Within DFT (PBEsol), ordered PtGe₀.₅Si₀.₅ (Pmn2₁, No. 31) (at p = 20 GPa) is found to have an a-axis lattice constant of 3.533 Å, a lattice parameter b of 5.532 Å, a unit cell dimension c of 5.832 Å, a crystallographic density Dx of 14.30 g/cc, an average nearest-neighbour interatomic distance of 2.426 Å and a shortest Si–X distance (X in the first shell) of 2.394 Å.

AlB₃N₄ (Imm2, No. 44) (at p = 2 GPa) was studied in PBE+D3(BJ), where its a-axis lattice constant equals 2.631 Å, its lattice parameter b equals 12.58 Å, its unit cell dimension c equals 4.697 Å, its crystallographic density Dx equals 2.466 g/cc, its average nearest-neighbour interatomic distance equals 1.496 Å and its shortest N–X distance (X in the first shell) equals 1.363 Å.

Rh₃Si₂ (P3̄m1, No. 164) (under biaxial strain of +2% in the (0001) plane) was studied in r2SCAN meta-GGA, where its a-axis lattice constant equals 4.047 Å, its unit cell dimension c equals 4.949 Å, its crystallographic density Dx equals 8.632 g/cc, its average nearest-neighbour interatomic distance equals 2.413 Å, its shortest Si–X distance (X in the first shell) equals 2.384 Å and its maximum first-shell bond length around silicon equals 2.565 Å.

When Pb2SiSe4 (P21/c) is measured, a = 8.567, b = 7.074, c = 13.616 Å (diffraction, on the paper's own axes). Pb₂SiSe₄ (P2₁/c, No. 14) (uniaxial [001] strain of +2%) was studied in r2SCAN meta-GGA, where its a-axis lattice constant equals 8.611 Å, its lattice parameter b equals 7.272 Å, its unit cell dimension c equals 14.11 Å, its crystallographic density Dx equals 5.988 g/cc, its average nearest-neighbour interatomic distance equals 2.460 Å and its shortest Se–X distance (X in the first shell) equals 2.273 Å.

Within DFT (PBEsol), HfTi3N4 (C2/m) (-1.2% biaxial strain in the (100) plane) is found to have an a-axis lattice constant of 10.13 Å, a lattice parameter b of 3.003 Å, a unit cell dimension c of 10.38 Å, a crystallographic density Dx of 8.068 g/cc, an average nearest-neighbour interatomic distance of 2.089 Å and a shortest Hf–X distance (X in the first shell) of 2.151 Å.

Experiment gives unstrained NaNdS2 (α-NaFeO2 type, R-3m) a = 4.1, c = 19.9 Å (X-ray diffraction). NaNdS2 (R-3m) (+0.5% biaxial strain in the (0001) plane) was studied in DFT (PBE), where its a-axis lattice constant equals 4.151 Å, its unit cell dimension c equals 19.81 Å, its crystallographic density Dx equals 3.899 g/cc, its average nearest-neighbour interatomic distance equals 2.873 Å, its shortest Nd–X distance (X in the first shell) equals 2.833 Å and its maximum first-shell bond length around neodymium equals 2.833 Å.

In experiments on unstrained CuCaP (P63/mmc), a = 4.056, c = 7.805 Å (powder XRD). Within r2SCAN meta-GGA, CuCaP (P6₃/mmc, No. 194) (under biaxial strain of +1% in the (0001) plane) is found to have an a-axis lattice constant of 4.054 Å, a unit cell dimension c of 7.845 Å, a crystallographic density Dx of 4.003 g/cc, an average nearest-neighbour interatomic distance of 2.578 Å, a shortest Ca–X distance (X in the first shell) of 3.054 Å and a maximum first-shell bond length around calcium of 3.054 Å.

ordered Sc₀.₈Al₀.₂N (Immm, No. 71) (under biaxial strain of +4.5% in the (001) plane) was studied in r2SCAN meta-GGA, where its a-axis lattice constant equals 3.254 Å, its lattice parameter b equals 4.660 Å, its unit cell dimension c equals 15.32 Å, its crystallographic density Dx equals 3.958 g/cc, its average nearest-neighbour interatomic distance equals 2.214 Å and its shortest Al–X distance (X in the first shell) equals 2.161 Å.

Within DFT (PBE), Sn₂Cu₂AgNi₃ (Pmm2, No. 25) (under biaxial strain of +1.2% in the (001) plane) is found to have an a-axis lattice constant of 4.407 Å, a lattice parameter b of 5.789 Å, a unit cell dimension c of 4.593 Å, a crystallographic density Dx of 9.189 g/cc, an average nearest-neighbour interatomic distance of 2.648 Å and a shortest Cu–X distance (X in the first shell) of 2.658 Å.

Within DFT (PBE), SnAlZn₃Pt₃ (Amm2, No. 38) (at p = 12 GPa) is found to have an a-axis lattice constant of 4.127 Å, a lattice parameter b of 7.122 Å, a unit cell dimension c of 8.067 Å, a crystallographic density Dx of 12.98 g/cc, an average nearest-neighbour interatomic distance of 2.578 Å and a shortest Pt–X distance (X in the first shell) of 2.504 Å.

Within DFT (PBEsol), TiZrSr₂O₆ (Amm2, No. 38) is found to have an a-axis lattice constant of 7.941 Å, a lattice parameter b of 5.729 Å, a unit cell dimension c of 5.792 Å, a crystallographic density Dx of 5.171 g/cc, an average nearest-neighbour interatomic distance of 2.063 Å and a shortest Sr–X distance (X in the first shell) of 2.610 Å.

As measured, FeGaO3 (Pna21) has a density of 5330 kg/m³. Within DFT (PBEsol), gallium ferrite (FeGaO₃) (R32, No. 155) is found to have an a-axis lattice constant of 4.998 Å, a unit cell dimension c of 13.55 Å, a crystallographic density Dx of 5.899 g/cc and an average nearest-neighbour interatomic distance of 1.915 Å.

Within DFT (PBEsol), TiWSi₂ (Pmc2₁, No. 26) (under biaxial strain of +3% in the (001) plane) is found to have an a-axis lattice constant of 4.042 Å, a lattice parameter b of 4.961 Å, a unit cell dimension c of 5.829 Å, a crystallographic density Dx of 8.181 g/cc, an average nearest-neighbour interatomic distance of 2.554 Å and a shortest Ti–X distance (X in the first shell) of 2.560 Å.

Within DFT (PBE), ZrHfSr₂O₆ (I4/m, No. 87) is found to have an a-axis lattice constant of 5.799 Å, a unit cell dimension c of 8.373 Å, a crystallographic density Dx of 6.381 g/cc, an average nearest-neighbour interatomic distance of 2.200 Å, a shortest Zr–X distance (X in the first shell) of 2.099 Å and a maximum first-shell bond length around zirconium of 2.107 Å.

In experiments on unstrained Bi (native bismuth, R-3m), the density is 9.8 g/cm³. In experiments on unstrained Bi (rhombohedral, R-3m), a = 4.53, c = 11.8 Å. Within DFT (PBEsol), rhombohedral bismuth (R3̄m, No. 166) (uniaxial [11̄00] strain of +1.5%) is found to have an a-axis lattice constant of 4.569 Å, a unit cell dimension c of 11.56 Å, a crystallographic density Dx of 10.06 g/cc, an average nearest-neighbour interatomic distance of 3.075 Å, a shortest Bi–X distance (X in the first shell) of 3.075 Å and a maximum first-shell bond length around bismuth of 3.458 Å.

ordered Mg₀.₅Zn₀.₅Se (P6₃mc, No. 186) (under biaxial strain of +3.6% in the (0001) plane) was studied in DFT (PBE), where its a-axis lattice constant equals 4.297 Å, its unit cell dimension c equals 13.21 Å, its crystallographic density Dx equals 3.894 g/cc, its average nearest-neighbour interatomic distance equals 2.540 Å, its shortest Zn–X distance (X in the first shell) equals 2.487 Å and its maximum first-shell bond length around zinc equals 2.586 Å.

Within DFT (PBEsol), TiZrBa₂O₆ (P4/mmm, No. 123) is found to have an a-axis lattice constant of 5.756 Å, a unit cell dimension c of 4.106 Å, a crystallographic density Dx of 6.222 g/cc, an average nearest-neighbour interatomic distance of 2.177 Å, a shortest Zr–X distance (X in the first shell) of 2.053 Å and a maximum first-shell bond length around zirconium of 2.100 Å.

Measurements on HfSiO4 (zircon type (hafnon), I41/amd) find a density of 6.95 g/cm³ (synthetic). Within DFT (PBE), HfSiO4 (F-43m) is found to have an a-axis lattice constant of 8.263 Å, a crystallographic density Dx of 3.185 g/cc and an average nearest-neighbour interatomic distance of 1.685 Å.

Within r2SCAN meta-GGA, Au₈Ca₃ (Im3̄m, No. 229) is found to have an a-axis lattice constant of 9.955 Å, a crystallographic density Dx of 11.42 g/cc, an average nearest-neighbour interatomic distance of 2.848 Å, a shortest Ca–X distance (X in the first shell) of 3.119 Å and a maximum first-shell bond length around calcium of 3.548 Å.

Hf2CSi (Imm2) was studied in r2SCAN meta-GGA, where its a-axis lattice constant equals 3.106 Å, its lattice parameter b equals 7.551 Å, its unit cell dimension c equals 4.954 Å, its crystallographic density Dx equals 11.35 g/cc and its average nearest-neighbour interatomic distance equals 2.242 Å.

Within r2SCAN meta-GGA, CaBAs (C2/m) (-1.2% biaxial strain in the (001) plane) is found to have an a-axis lattice constant of 8.270 Å, a lattice parameter b of 3.565 Å, a unit cell dimension c of 9.121 Å, a crystallographic density Dx of 3.283 g/cc, an average nearest-neighbour interatomic distance of 2.248 Å and a shortest As–X distance (X in the first shell) of 2.480 Å.

SnGeHfSiO₈ (Imm2, No. 44) was studied in DFT (PBEsol), where its a-axis lattice constant equals 6.416 Å, its lattice parameter b equals 6.523 Å, its unit cell dimension c equals 5.999 Å, its crystallographic density Dx equals 6.957 g/cc and its average nearest-neighbour interatomic distance equals 1.865 Å.

Al₁₀W₃NbTi₂ (P4mm, No. 99) was studied in DFT-LDA, where its a-axis lattice constant equals 3.820 Å, its unit cell dimension c equals 16.39 Å, its crystallographic density Dx equals 7.012 g/cc and its average nearest-neighbour interatomic distance equals 2.702 Å.

Within r2SCAN+D3(BJ), ReNbS₂Se₂ (P6̄m2, No. 187) (under biaxial strain of -1.5% in the (0001) plane) is found to have an a-axis lattice constant of 3.300 Å, a unit cell dimension c of 12.31 Å, a crystallographic density Dx of 7.169 g/cc, an average nearest-neighbour interatomic distance of 2.479 Å, a shortest S–X distance (X in the first shell) of 2.393 Å and a maximum first-shell bond length around sulfur of 2.393 Å.